Crystal; Symmetry; Case; Method; Remark; Result; measured
Hf4Co2Cu; No. 166; -2.4% axial strain in the [0001] direction; r2SCAN; -; mean ε_trans 0.834 %; -
CsCl-type CoSi; Pm-3m; spins alternating (111) planes; WC; -; total magnetic moment per atom 0.00 μB per atom; -
Mg2Cd5Te7; R3m; -; PBEsol; -; E_f -0.50 eV atom⁻¹; -
VRuGa; No. 194; same cell size and shape as VNiGa; r2SCAN; -; "electronic DOS in a window of about ±0.2 eV centered on the Fermi energy 0.569 states/eV per atom; VRH shear modulus G 73.90 GPa; Young's modulus E in the Hill approximation 205.3 GPa; elastic tensor component C11 534.8 GPa; elastic tensor component C12 332.0 GPa; elastic tensor component C13 151.2 GPa"; -
Sn5STe4; R-3m; -; HSE06; -; calculated Eg 0.00 eV; -
MgZrRuRh; No. 111; -; MS-PBEl; -; electronic DOS in a window of about ±0.4 eV centered on the Fermi energy 0.507 states/eV per atom; -
TaMoCo5Pt; No. 123; -; LDA; -; total magnetic moment per atom 0.08 μB per atom; -
BaSrLa2N2O2; No. 160; R3m-type order, 10% pairs of dissimilar atoms; BEEF-vdW; doubtful: it includes the strain energy of another functional's geometry; relative energy taking the R3m atomic ordering with 40% unlike-species pairs as zero 42.60 meV per atom; -
Al6Si5; No. 167; at 20 gigapascals; r2SCAN; -; volume per atom 16.1 Å^3/atom; -
Y9Al3SO2; No. 164; +0.75% axial strain in the [0001] direction; r2SCAN; -; volume per atom 22.9 Å^3/atom; -
CrNi3; No. 47; under biaxial strain of +1% in the (001) plane; r2SCAN; -; "electronic DOS in a window of about ±0.2 eV centered on the Fermi energy 1.105 states/eV per atom; avg. Fermi velocity vF 2.185 10⁵ m/s; spin polarisation of the electronic states near the Fermi level 12.80 %; maximum local spin moment 2.500 μB; strain energy Es 3.855 meV per atom; ⟨σ∥⟩ (tension positive) 3.622 GPa"; -
Ba4PtAu; No. 12; -; r2SCAN; -; "theoretical density 5.406 g/cc; avg. NN distance rNN 3.152 Å; a-axis length 17.25 Å; cell length b 4.651 Å; cell parameter along the c axis 8.123 Å; conventional unit cell angle β 117.4 degrees"; -
pyrite-type platinum diphosphide; No. 205; -; r2SCAN; -; volume per atom 15.6 Å^3/atom; volume = 15.40 Å³/atom (diffraction)
zirconium tritelluride; No. 129; -; PBEsol; -; calculated Eg 0.00 eV; ZrTe3 (monoclinic, P21/m): band gap = 0 eV (a metal, no gap)
Cu2RhCo4Ni; No. 123; same cell size and shape as Ir2RhCo4Ni; rVV10; -; total magnetic moment per atom 1.06 μB per atom; -
Y2Pt5Si2; No. 123; -; PET-OMat-S (machine-learned potential); -; "elastic tensor component C44 79.95 GPa; VRH Poisson's ratio 0.347; longitudinal acoustic velocity (polycrystalline average) 4.186 km s⁻¹; transverse wave speed cT in a polycrystalline solid 2.025 km s⁻¹; elastic Debye temperature θD 261.4 K"; -
VCo5Ga6; Immm; +3% biaxial strain in the (010) plane, other dimensions held; SevenNet-l3i5 (machine-learned potential); -; "strain energy Es 22.90 meV per atom; ⟨σ∥⟩ (tension positive) 9.180 GPa"; -
Al4Ir3RhCo2; No. 38; -; r2SCAN; -; electronic DOS in a window of about ±0.2 eV centered on the Fermi energy 0.632 states/eV per atom; -
413 MAX phase Ti4AlN3; -; under biaxial strain of +1% in the (10-10) plane; r2SCAN; -; "strain energy Es 3.090 meV per atom; ⟨σ∥⟩ (tension positive) 4.383 GPa"; -
C2H12N12O4; No. 15; -; r2SCAN+D4; -; volume per atom 9.0 Å^3/atom; volume = 9.21 Å³/atom (173 K, diffraction)
FeTeCl7; No. 1; at 4 gigapascals; rev-vdW-DF2; -; maximum local spin moment 3.637 μB; -
Ti3S4SeTe; No. 156; -; rev-vdW-DF2; -; volume per atom 20.4 Å^3/atom; -
Ir8Li3ZnGe4; No. 139; -; PBEsol; -; electronic DOS in a window of about ±0.4 eV centered on the Fermi energy 0.238 states/eV per atom; -
AuSe2Br6; No. 2; at 2 gigapascals; rev-vdW-DF2; -; electronic DOS in a window of about ±0.2 eV centered on the Fermi energy 0.313 states/eV per atom; -